tetragonal NaNbO3 in P4/mbm, #127; optB88-vdW (remark: doubtful: it includes the strain energy of another functional's geometry); energy of formation: -2.67 eV/atom; vs lab value: NaNbO3 (orthorhombic, Pbcm): formation enthalpy -1287 kJ/mol (298 K)
HfTiO4 in I41/a; MACE-MPA-0 (machine-learned potential); energy of formation: -3.44 eV/atom; vs lab value: HfTiO4 (orthorhombic alpha-PbO2 type, disordered, Pbcn): formation enthalpy -2034 kJ/mol, or -3.513 eV/atom (powder, 298 K, oxide-melt solution calorimetry with tabulated oxide enthalpies)
ReSTe in R3m, #160, sheet, layer number N = 1; PET-OMAD-S (machine-learned potential) (remark: doubtful: it includes the strain energy of another functional's geometry); energy of formation: -0.01 eV/atom
GaAlSbAs in I212121; PET-OMAD-S (machine-learned potential); energy of formation: -0.23 eV/atom
tetragonal perovskite SrHfO3; rSCAN (remark: doubtful: it includes the strain energy of another functional's geometry); energy of formation: -3.75 eV/atom; vs lab value: SrHfO3 (monoclinic): formation enthalpy -1827 kJ/mol, or -3.787 eV/atom
Hf8Al3Ge in P422, #89; TPSS (remark: doubtful: it includes the strain energy of another functional's geometry); energy of formation: -0.39 eV/atom
Ti5TaAl2C4 in P3m1; rev-vdW-DF2 (remark: doubtful: it includes the strain energy of another functional's geometry); energy of formation: -0.85 eV/atom
Ti4N4Cl3Br in Fmm2, #42; PET-OMat-S+D3(BJ) (machine-learned potential); energy of formation: -1.68 eV/atom
Ti2CTeSe in Cmcm, #63; rev-vdW-DF2; energy of formation: -0.59 eV/atom
ScInN2 in P4/mmm; revPBE (remark: doubtful: it includes the strain energy of another functional's geometry); energy of formation: -0.76 eV/atom
ZrTiSi4 in F222, #22; SevenNet-0 (machine-learned potential); energy of formation: -0.58 eV/atom
4H-SiC in P63mc; BLYP (remark: doubtful: it includes the strain energy of another functional's geometry); energy of formation: -0.27 eV/atom; vs lab value: formation enthalpy -66.6 kJ/mol, or -0.345 eV/atom (4H)
MgCdZn3Se5 in R3m, #160; PBE+D3; energy of formation: -0.74 eV/atom
GaAl2N3 in Cmc2_1, #36; RPBE (remark: doubtful: it includes the strain energy of another functional's geometry); energy of formation: -1.06 eV/atom
TaWMo in Fmm2; PET-MAD-S 1.6 (machine-learned potential); energy of formation: -0.06 eV/atom
BiSbTe3 in P2/m, #10, sheet, layer number N = 1; MACE-MPA-0 (machine-learned potential) (remark: doubtful: it includes the strain energy of another functional's geometry); energy of formation: -0.20 eV/atom
CoPt3Pd8Ni4 in R3m, #160; MACE-MPA-0 (machine-learned potential); energy of formation: 0.03 eV/atom
CdZnSSe in P3m1, #156; DFT-PBE; energy of formation: -0.67 eV/atom
PbHfS3 in Pnma, #62; PET-OMAD-S+D3(BJ) (machine-learned potential); energy of formation: -1.30 eV/atom
NiAg3Al6 in P-3m1; DFT-PBE; energy of formation: -0.11 eV/atom
TiPd3Si3Ge in Pm, #6; DFT-r2SCAN (remark: doubtful: it includes the strain energy of another functional's geometry); energy of formation: -0.41 eV/atom
orthorhombic GeS; rev-vdW-DF2; energy of formation: -0.37 eV/atom; vs lab value: formation enthalpy -69 kJ/mol (orthorhombic)
HfZrN2I2 in R3m, #160; PET-OMat-S (machine-learned potential) (remark: doubtful: it includes the strain energy of another functional's geometry); energy of formation: -1.50 eV/atom
SrTe2O6 in Cmcm, #63; DFT-r2SCAN; energy of formation: -1.62 eV/atom
HfTa2Nb2C5 in Imm2; PET-OMAD-S (machine-learned potential); energy of formation: -0.75 eV/atom
GaAlN2 in R3m, #160; PET-MAD-S 1.6 (machine-learned potential); energy of formation: -1.15 eV/atom
Li4As3PSe8 in Cm, #8; PET-OMat-S (machine-learned potential); energy of formation: -0.54 eV/atom
AlIn3As2Sb2 in Fmm2, #42; DFT-PBE; energy of formation: -0.20 eV/atom
Cd3ZnSe2Te2 in Cmm2, #35; DFT-PBEsol; energy of formation: -0.47 eV/atom
Y3In2N5 in Immm; MACE-MPA-0 (machine-learned potential); energy of formation: -0.94 eV/atom
CoIrPdNi5Si8 in Pm, #6; DFT-PBEsol; energy of formation: -0.62 eV/atom
AgLiH4N2 in Fdd2, #43; revPBE (remark: doubtful: it includes the strain energy of another functional's geometry); energy of formation: -0.16 eV/atom